Computed values

## tetragonal Sc5RhZn4 in P4/mmm, #123
r²SCAN results
volume per atom: 18.1 Å3/atom

## triclinic ordered Sr2In0.5Ga0.5 in P-1, #2
r²SCAN results
volume per atom: 40.2 Å3/atom

## rhombohedral KZn2UCl8 in R-3, #148
r²SCAN+U results
volume per atom: 28.1 Å3/atom

## trigonal CaTiSeO6 in P-31c, #163
r²SCAN results
volume per atom: 12.0 Å3/atom

## trigonal KTlZrF6 in P-31c, #163
r²SCAN results
volume per atom: 19.8 Å3/atom

## monoclinic Rb3PtP2 in C2/c, #15
r²SCAN+rVV10 results
volume per atom: 31.1 Å3/atom

## monoclinic Na2Tl2P2S6 in C2/m, #12
r²SCAN+rVV10 results
volume per atom: 25.2 Å3/atom

## tetragonal Ti5CrSb2 in I4/mcm, #140
r²SCAN results
volume per atom: 17.7 Å3/atom

## cubic Sr2CuFeO6 in Fm-3m, #225
r²SCAN+U results
volume per atom: 11.3 Å3/atom

## γ-brass Cu5Zn8
r²SCAN results
volume per atom: 12.8 Å3/atom
measured: volume = 13.46 Å³/atom (diffraction)

## orthorhombic LaMnAl4 in Cmcm, #63
r²SCAN results
volume per atom: 19.5 Å3/atom

## triclinic C8H20AgBiI5N in P-1, #2
r²SCAN+rVV10 results
volume per atom: 14.0 Å3/atom